Within AM05, TiCr2Pt9 [P4/mmm] is found to have a magnetic moment per atom of 0.5 μ_B/atom.
Within DFT (PBEsol), tetragonal Pb5CoGd [P4/mmm] (+2% biaxial (001) strain at constant perpendicular cell length) is found to have a magnetic moment per atom of 1.1 μ_B/atom.
tetragonal CrGeAl2 [I4/mmm] (at a pressure of 15 GPa) was studied in DFT (r2SCAN), where its magnetic moment per atom equals 0.0 μ_B/atom.
Within DFT (r2SCAN), tetragonal Co2GdGe2 [I4/mmm] is found to have a magnetic moment per atom of 0.0 μ_B/atom.
WIr2Co [I4/mmm] (spins 90° spiral) was studied in DFT (LDA), where its magnetic moment per atom equals 0.0 μ_B/atom.
monoclinic Co2Rh2Ru3 [C2/m] was studied in N12, where its magnetic moment per atom equals 0.3 μ_B/atom.
Within DFT (r2SCAN), Co2FeAl4 [I4mm] is found to have a magnetic moment per atom of 0.5 μ_B/atom.
CuAgIrBr6 [R3] (-1.2% biaxial strain in the (0001) plane) was studied in HSE06+D3(BJ), where its magnetic moment per atom equals 0.1 μ_B/atom.
cubic CoFeTiGe [F-43m] (in the CrFeCoGe lattice) was studied in r²SCAN+rVV10, where its magnetic moment per atom equals 0.3 μ_B/atom.
Within DFT (PBEsol), tetragonal Pd3PtFe4 [P4/mmm] (in the Fe4CoPd3 lattice) is found to have a magnetic moment per atom of 1.6 μ_B/atom.
Within DFT (r2SCAN), tetragonal InV2FeN [P4/mmm] (in the FeCo2InN lattice) is found to have a magnetic moment per atom of 0.4 μ_B/atom.
hexagonal CuNiCo4 [P-6] was studied in r²SCAN+SOC, where its magnetic moment per atom equals 1.3 μ_B/atom.
Within DFT (PBEsol), tetragonal Mn4HfSc [P4/mmm] (in the ScTiMn4 lattice) is found to have a magnetic moment per atom of 0.0 μ_B/atom.
cubic Ni7V [Fm-3m] was studied in DFT (LDA), where its magnetic moment per atom equals 0.1 μ_B/atom.
orthorhombic Al3CuPtCo [Pmm2] was studied in DFT (r2SCAN), where its magnetic moment per atom equals 0.3 μ_B/atom.
monoclinic Hf2VSSe5 [Cm] was studied in DFT (LDA), where its magnetic moment per atom equals 0.1 μ_B/atom.
tetragonal AgNi6Ir [P4/mmm] was studied in hybrid DFT (HSE06), where its magnetic moment per atom equals 0.8 μ_B/atom.
orthorhombic Ti2Ba2O5 [Pmmm] was studied in DFT (r2SCAN), where its magnetic moment per atom equals 0.1 μ_B/atom.
Within DFT (LDA), cubic VHf [Pm-3m] (parallel (FM) spin order) is found to have a magnetic moment per atom of 0.5 μ_B/atom.
Within mBEEF, EuAgTeF [P4/nmm] is found to have a magnetic moment per atom of 1.8 μ_B/atom.
Within DFT (PBEsol), FeCo4Ni8 [C2/m] (at 2 GPa) is found to have a magnetic moment per atom of 1.1 μ_B/atom.
Within DFT (PBEsol), rhombohedral VBiCl6 [R-3] is found to have a magnetic moment per atom of 0.2 μ_B/atom.
monoclinic Co7Hf2 [C2/m] was studied in DFT (r2SCAN), where its magnetic moment per atom equals 1.1 μ_B/atom.
Measurements on unstrained Gd2C (anti-CdCl2-type layered rhombohedral, R-3m) find a saturation moment per atom of 5.2 μB (single crystal, 2 K, vibrating sample magnetometry). Within PBEsol+U, rhombohedral Gd2C [R-3m] (-3% strain applied along the [0001] axis) is found to have a magnetic moment per atom of 5.2 μ_B/atom.